{"formula": "FeNi2", "sg": "Fmmm", "xc": "LAK", "net magnetic moment [μB per atom]": 1.44, "experiment": "FeNi2 (alloy, Fm-3m): saturation moment per atom = 1.444 μB (2 K, SQUID)"}
{"formula": "B20 manganese silicide", "sg": "P2₁3, cubic", "xc": "DFT (PBE)", "net magnetic moment [μB per atom]": 0.44, "experiment": "saturation moment per atom = 0.2 μB (below Curie temperature)"}
{"formula": "Al₂Fe₃Mo₃", "sg": "R3̄m, rhombohedral", "case": "using the Mo₃Fe₃Ga₂ cell parameters", "xc": "PW91", "net magnetic moment [μB per atom]": 0.22}
{"formula": "Co₃Ir", "sg": "Pm3̄m, cubic", "case": "using the TaCo₃ cell parameters", "xc": "PW91", "net magnetic moment [μB per atom]": 1.09}
{"formula": "ScYTi₂O₆", "sg": "P3m1, trigonal", "xc": "DFT (PBEsol)", "net magnetic moment [μB per atom]": 0.19}
{"formula": "PtNi", "sg": "P6̄m2, hexagonal", "xc": "DFT (PBE)", "net magnetic moment [μB per atom]": 0.51, "experiment": "PtNi (disordered, Fm-3m): saturation moment per atom = 0.25 μB (disordered, vibrating sample magnetometer)"}
{"formula": "MnSb₂Se₂Te₂", "case": "2D form", "xc": "DFT-LDA", "net magnetic moment [μB per atom]": 0.71}
{"formula": "Ag₃Co", "sg": "P6̄m2, hexagonal", "xc": "DFT (PBE)", "net magnetic moment [μB per atom]": 0.45}
{"formula": "Pb₂CoTeO₆", "sg": "Fm3̄m, cubic", "case": "ε_biax = +2% in the (001) plane", "xc": "DFT (PBE)", "remark": "not the ground state", "net magnetic moment [μB per atom]": 0.30}
{"formula": "Heusler InNi₂Mn", "xc": "DFT (PBE)", "net magnetic moment [μB per atom]": 1.06, "experiment": "saturation moment per atom = 1.11 μB (L2_1)"}
{"formula": "vanadium(IV) sulfide", "case": "2D form", "xc": "PBE+U", "net magnetic moment [μB per atom]": 0.33}
{"formula": "Sn₄Fe₇", "sg": "P6̄m2, hexagonal", "xc": "DFT (r2SCAN)", "net magnetic moment [μB per atom]": 1.57}
{"formula": "chromium(III) oxide chloride", "case": "2D form", "xc": "hybrid DFT (HSE06)", "net magnetic moment [μB per atom]": 1.00}
{"formula": "Ga₂IrMn", "sg": "P4/mmm, tetragonal", "xc": "optB88-vdW", "net magnetic moment [μB per atom]": 0.57}
{"formula": "CoBa₂HgO₄", "sg": "P4/mmm, tetragonal", "case": "under uniaxial strain of +1.5% in the [100] direction", "xc": "DFT (PBEsol)", "net magnetic moment [μB per atom]": 0.23}
{"formula": "Al₂Cu₃AgTi₂", "sg": "Pm, monoclinic", "case": "ε_biax = -4.5% in the (010) plane", "xc": "DFT (PBE)", "net magnetic moment [μB per atom]": 0.01}
{"formula": "MgZn2-type Fe₂Sc", "xc": "DFT (PBEsol)", "net magnetic moment [μB per atom]": 0.81, "experiment": "net moment = 0.773 μB/atom (at 4 K, from magnetisation isotherms, on a powder)"}
{"formula": "CrNb₂O₆", "sg": "P4₂/mnm, tetragonal", "xc": "DFT (r2SCAN)", "net magnetic moment [μB per atom]": 0.45}
{"formula": "CoCrGe2", "sg": "P21", "case": "-3% uniaxial strain along [001]", "xc": "DFT (PBE)", "net magnetic moment [μB per atom]": 0.23}
{"formula": "spinel V₃O₄", "xc": "rev-vdW-DF2", "net magnetic moment [μB per atom]": 0.59}
{"formula": "Mn2CoSb", "sg": "F-43m", "xc": "DFT-LDA", "net magnetic moment [μB per atom]": 1.00, "experiment": "saturation moment per atom = 0.98 μB (polycrystal, 5 K, SQUID)"}
{"formula": "AlCuAgCo", "sg": "I4̄m2, tetragonal", "case": "ε_biax = +2% in the (001) plane", "xc": "DFT (PBE)", "net magnetic moment [μB per atom]": 0.00}
{"formula": "MnPdPtNi", "sg": "Pmmm", "case": "at 4 GPa", "xc": "DFT (PBE)", "net magnetic moment [μB per atom]": 1.20}
{"formula": "YFO", "sg": "R3̄c, rhombohedral", "xc": "DFT (PBE)", "net magnetic moment [μB per atom]": 0.58}